Formula  Symmetry  Functional  Formation energy [eV/atom]  lab value
hexagonal V4AgCuC2  P-6m2  PBEsol  -0.29  -
hexagonal NbS  P-6m2  OFR2  -1.06  -
tetragonal TiNiCu2  P4/nmm  r²SCAN  -0.18  -
LaGa2  Fd-3m  optB88-vdW  -0.56  LaGa2 (P6/mmm): formation enthalpy = -207 kJ/mol (298.15 K, liquid gallium solution calorimetry)